bct elemental tin in #139 by PW91 => electronic density of states near the Fermi level (within about 0.4 eV) 0.566 states/eV per atom
SnSi$_{5}$ (tin silicide) in #11, (001) plane strained biaxially by -1% by WC (remark: doubtful: the gap is so narrow that the bands may be crossed or inverted) => theoretical lowest direct bandgap 0.148 eV
Ti$_{3}$SiO$_{8}$ in #10, (001) in-plane biaxial strain of -3.6%, no out-of-plane cell relaxation by DFT (PBEsol) => m$_{h}$* (harmonic average over directions) 4.243 mₑ, strain energy E$_{s}$ 46.54 meV atom⁻¹, half-trace of the in-plane stress tensor (compression negative) -21.52 GPa
FeCo2PdNi4 in P-4m2 by RPBE => electronic density of states near the Fermi level (within about 0.2 eV) 1.178 states/eV per atom, spin polarization near the Fermi level -74.82 %, maximum local spin moment 2.788 μB
HfZrN$_{2}$ (hafnium zirconium nitride) in #99, (001) plane strained biaxially by +1% by PET-MAD-S 1.6 (machine-learned potential) => strain energy E$_{s}$ 3.927 meV atom⁻¹, half-trace of the in-plane stress tensor (compression negative) 5.148 GPa
SnSi2O6 in C2 by PBE0@PBE => theoretical lowest direct bandgap 6.032 eV
VTaC2 in P-6, -2.4% biaxial strain in the (11-20) plane by DFT (PBEsol) => theoretical bandgap 0.0 eV
Na2PdI6 in I4/mmm by DFT (r2SCAN) => volumetric mass density 4.530 g/cm3, nearest-neighbor distance averaged over all atoms 2.964 Å, a 8.716 Å, cell parameter along the c axis 8.819 Å, mean distance d$_{avg}$ of the 8 nearest atoms from the Na site 3.814 Å
Au$_{5}$HCl$_{4}$ in #139 by DFT-LDA (remark: doubtful: it relaxed to a cell whose proportions differ from the given one's by over 8%) => lowest optical phonon frequency at Γ (imaginary shown as negative) -423.9 cm-1
Ag$_{5}$PS$_{4}$Cl$_{2}$ in #38, (010) plane strained biaxially by +0.8% by DFT (PBE) => V/N 22 Å3/atom [observed: unstrained Ag5PS4Cl2 (Amm2): volume 21.53 Å³/atom (diffraction)]
YFeNi4N8 in F-43m by DFT (PBE) => volumetric mass density 5.747 g/cm3, nearest-neighbor distance averaged over all atoms 1.864 Å, a 8.282 Å, mean distance d$_{avg}$ of the 4 nearest atoms from the N site 1.976 Å
B1 lead sulphide by DFT-LDA => bulk modulus B$_{0}$ 65 GPa [observed: bulk modulus 52.9 GPa]
Pd2Na in P63/mmc, -2.4% biaxial strain in the (0001) plane by DFT (PBE) => a 5.246 Å, cell parameter along the c axis 17.85 Å, volumetric mass density 7.365 g/cm3, nearest-neighbor distance averaged over all atoms 2.780 Å, distance from palladium to the closest atom in its first coordination shell 2.603 Å, d$_{max}$ from Pd to its first coordination shell 2.718 Å
SiO2 in P6422, -0.8% biaxial strain in the (0001) plane by PET-OMAD-S (machine-learned potential) => strain energy E$_{s}$ 0.752 meV atom⁻¹, half-trace of the in-plane stress tensor (compression negative) -1.079 GPa
Zr3Se5Te in P3m1 by DFT-LDA (remark: doubtful) => electronic density of states near the Fermi level (within about 0.2 eV) 0.135 states/eV per atom
GaAlO$_{3}$ (gallium aluminum oxide) in #155 by GW (G0W0 from PBE) => theoretical bandgap 5.9 eV [observed: GaAlO3 (alloy, R-3c): band gap 6.45 eV (film, XPS energy-loss onset)]
PbSnBr6 in P312 by rev-vdW-DF2 (remark: without LO-TO splitting) => highest-frequency Γ mode without LO–TO splitting 194 cm-1
NbWS$_{2}$Se$_{2}$ in #156 by DFT-LDA => V/N 19 Å3/atom
ZrCrN$_{2}$ (zirconium chromium nitride) in #164 by MACE-MPA-0 (machine-learned potential) (remark: not the ground state) => E$_{f}$ -0.8 eV per atom
SrBaTi$_{2}$O$_{6}$ (strontium barium titanium oxide) in #123, (001) plane strained biaxially by -1% by r²SCAN+D3(BJ) => V/N 12 Å3/atom
LaYAl$_{2}$O$_{6}$ (lanthanum yttrium aluminum oxide) in #155 by vdW-DF-cx => m$_{e}$* 1.29 mₑ
nickel(IV) oxide (NiO$_{2}$), 2D slab, both in-plane lattice constants changed by +3% by PET-MAD-S 1.6 (machine-learned potential) (remark: without LO-TO splitting) => highest-frequency Γ mode without LO–TO splitting 639 cm-1
Hf$_{2}$P$_{3}$I$_{3}$ in #6, (001) plane strained biaxially by +2% by PBE+D3(BJ) => V/N 30 Å3/atom
Sc$_{4}$Se$_{3}$S in #221 by DFT (r2SCAN) (remark: doubtful) => electronic density of states near the Fermi level (within about 0.2 eV) 0.532 states/eV per atom